formula, symmetry, system, experimental value, functional, remark, calculated smallest direct gap [eV]
Ag₄NBr, P-43m, -, -, PBEsol, -, 0.391
CdPbSi₂O₇, C2, -, -, RPBE, -, 1.545
GeO₂, P4₂/mnm, keeping the TiO₂ lattice, "unstrained GeO2 (rutile, P42/mnm): optical gap = 5.35 eV (direct-allowed transition)", HSEsol, -, 2.339
BAl₂P₂As, Imm2, -, -, HSE06@PBE, -, 2.108
In2PAs, P3m1, -, -, PBE+D4, doubtful: the gap is so narrow that the bands may be crossed or inverted, 0.015
GeSi3O8, Cmmm, +2.4% biaxial strain in the (001) plane, -, PBE0@PBE, -, 6.404
Cd₂STe, P3m1, "+1% [11-20] uniaxial strain, lateral dimensions fixed", -, HSE06, -, 0.856
AuAlSe₂, Pmn2₁, -, -, PBE0@PBE, -, 1.690
α-quartz SiO₂, P3₁21, under biaxial strain of +1.5% in the (0001) plane, "unstrained SiO2 (P42/mnm): optical gap = 8.75 eV (single crystal, 290 K, optical absorption threshold)", HSE06@PBE, -, 7.902
SiGe, P3m1, -, -, revTPSS, -, 0.760
Al2InN3, Immm, on the lattice of Sc2InN3, -, PBEsol, -, 1.298
SiSn, R3m, -, -, HSE06, -, 1.056
Bi₂TaNbO₈, Pm, uniaxially strained by +3% along [100], -, PBE0@PBE, -, 4.846
6H-SiC, -, -, "SiC (cubic, F-43m): smallest direct gap = 6.0 eV (300 K)", r2SCAN, -, 3.543
B₂NP, Amm2, -, -, optB88-vdW, -, 1.374
TiSiO4, P2, "-1.5% biaxial strain in the (001) plane, other dimensions held", -, HSE06, -, 5.832
HfSSe, P3m1, -, -, PBE+D3(BJ), -, 1.573
Sc₃Al₂N₅, C2/m, "+1.5% [100] uniaxial strain, lateral dimensions fixed", -, AM05, -, 1.347
MgCdZn₂O₄, P3m1, under biaxial strain of +0.75% in the (11-20) plane, -, PBE, -, 0.515
BaAl₂TiO₆, P4/mmm, -, -, r2SCAN, -, 0.973
HfTiO₄, I-4m2, -, -, r2SCAN+rVV10, -, 2.950
SnSiGeO₆, P2, -, -, HSE06@PBE, -, 4.558
H₂TaNbO₆, R3, -, -, LDA, -, 2.840
InGa₃As₃Sb, Pmm2, keeping the InGa₃P₃Sb lattice, -, r2SCAN, -, 0.248
LiAsO₂, P4mm, keeping the LiSbO₂ lattice, -, PBE+D3(BJ), -, 1.641
Na₂Ca₂AsSb, P4mm, -, -, GW (G₀W₀@PBEsol), -, 1.765
rutile HfO2, P42/mnm, -, "HfO2 (monoclinic, P21/c): smallest direct gap = 5.61 eV (powder, 300 K, diffuse reflectance)", LDA, -, 3.833
SnPtS₄, P2/m, under biaxial strain of +1% in the (100) plane, -, HSE06@PBE, -, 1.536
t-Se, -, under biaxial strain of +1% in the (0001) plane, unstrained Se (P3221): smallest direct gap = 1.95 eV (at an unstated temperature), LAK, -, 1.603
Hg₂SeTe, P3m1, -, -, PBE0, "doubtful: the cells may be in different spin or electronic states, so their differences needn't come from the stated change", 0.641
LaSrAlTiO₆, F-43m, -, -, PBEsol, -, 2.865
GeC, P63/mmc, -, -, HSE06@PBE, -, 0.827